Calculated properties

| compound | symmetry | system | observed | method | remark | result |
|---|---|---|---|---|---|---|
| anatase (TiO2) | - | (110) face, d_slab = 6.7 Å | bulk TiO2 (anatase, I41/amd): smallest direct gap = 3.5 eV | PBE | - | calculated E_g^dir 2.173 eV |
| WMoGeSi3 | P4mm, No. 99 | (110) face, d_slab = 4.6 Å | - | PBE | - | workfunction 4.5 eV |
| GeBi2Te4 | R-3m | sheet, 1 layer | - | MACE-MPA-0 (machine-learned potential) | doubtful: it includes the strain energy of another functional's geometry | formation energy -0.2 eV/atom |
| Ca3NSb | Pm-3m, No. 221 | - | - | PBE | - | K_0 58 GPa |
| CdHgZn3S5 | R3m, No. 160 | (11-20) face, d_slab = 5.9 Å | - | PBEsol | - | surface energy 0.4 J/m^2 |
| GeO2 | P4_32_12, No. 96 | (001) face, d_slab = 9.1 Å | - | PBE | - | VBM depth below vacuum 8.1 eV |
| Ca6Ge2SO | C2/m, No. 12 | - | - | PBEsol | - | density ρ 3.034 g/cm^3; nearest-neighbor distance averaged over all atoms 2.523 Å; lattice parameter a 11.96 Å; unit cell dimension b 6.883 Å; c 6.985 Å; interaxial angle β in the conventional cell 124.3 ° |
| chalcopyrite MgGeAs2 | - | - | - | PBEsol | - | formation energy -0.2 eV/atom |
| HfSnS4 | P2/m | sheet, 1 layer | - | HSE06 | - | calculated energy gap 1.2 eV |
| rock-salt CaTe | Fm-3m, No. 225 | (110) face, d_slab = 15.6 Å | - | HSE06 | - | VBM depth below vacuum 4.7 eV |
| TaSi3C4 | P3m1, No. 156 | - | - | AM05 | doubtful | density of states within about 0.4 eV of the Fermi energy 0.227 states/eV per atom |
| FeRh | - | (110) film, ≈8-Å-thick layer | - | PBE | - | density of states within about 0.2 eV of the Fermi energy 0.835 states/eV per atom; degree of spin polarisation around E_F -53.62 %; largest local magnetic moment (spin contribution) 3.137 Bohr magnetons |
| Ge2NI | Pmn2_1, No. 31 | - | - | HSE06@PBE | - | calculated energy gap 1.3 eV |
| Ca3S2Se | P-6m2, No. 187 | (11-20) face, d_slab = 8.0 Å | - | PET-OMat-S (machine-learned potential) | - | surface energy 0.7 J/m^2 |
| Ge2CSi3N8 | Pm, No. 6 | - | - | r²SCAN | - | density ρ 4.070 g/cm^3; nearest-neighbor distance averaged over all atoms 1.667 Å; lattice parameter a 7.548 Å; unit cell dimension b 2.909 Å; c 7.566 Å; interaxial angle β in the conventional cell 119.7 ° |
| Ge2Si | Cmcm, No. 63 | (001) face, d_slab = 16.4 Å, hydrogen termination | - | HSE06@PBE | - | CBM depth below vacuum 3.7 eV |
| MnGeO3 | R3c | neutral O interstitial, 40-atom cell | - | PBE | - | net spin magnetization integrated over the cell 0.074 Bohr magnetons; largest local magnetic moment (spin contribution) 3.970 Bohr magnetons |
| PdNiGe2 | Pmn21 | (100) surface, 3.5 Å film | - | PBE | doubtful: it includes the strain energy of another functional's geometry | surface energy 0.9 J/m^2 |
| BiSbTe3 | - | sheet | - | PBE+D3 | - | CBM depth below vacuum 4.4 eV |
| Ni3In2Bi2 | C2/m | (001) surface, 10.2 Å film | - | PBEsol | - | surface energy 0.7 J/m^2 |
| CdCl2 | R-3m, No. 166 | sheet, 5-layer-thick film | bulk CdCl2 (R-3m): band gap = 6.4 eV (single crystal, near-normal-incidence reflectance) | HSE06@PBE | - | calculated E_g^dir 4.938 eV |
| WMoS3Se | - | sheet | - | WC | - | calculated widest gap in the density of states around E_F 1.648 eV; calculated E_LUMO − E_HOMO 1.648 eV |
| Mg4H7F | Amm2, No. 38 | - | - | PBEsol | - | lattice parameter a 6.035 Å; unit cell dimension b 6.334 Å; c 6.405 Å |
| LiCu2F5 | Cmcm, No. 63 | (001) face, d_slab = 4.9 Å | - | HSE06 | - | largest local magnetic moment (spin contribution) 0.791 Bohr magnetons |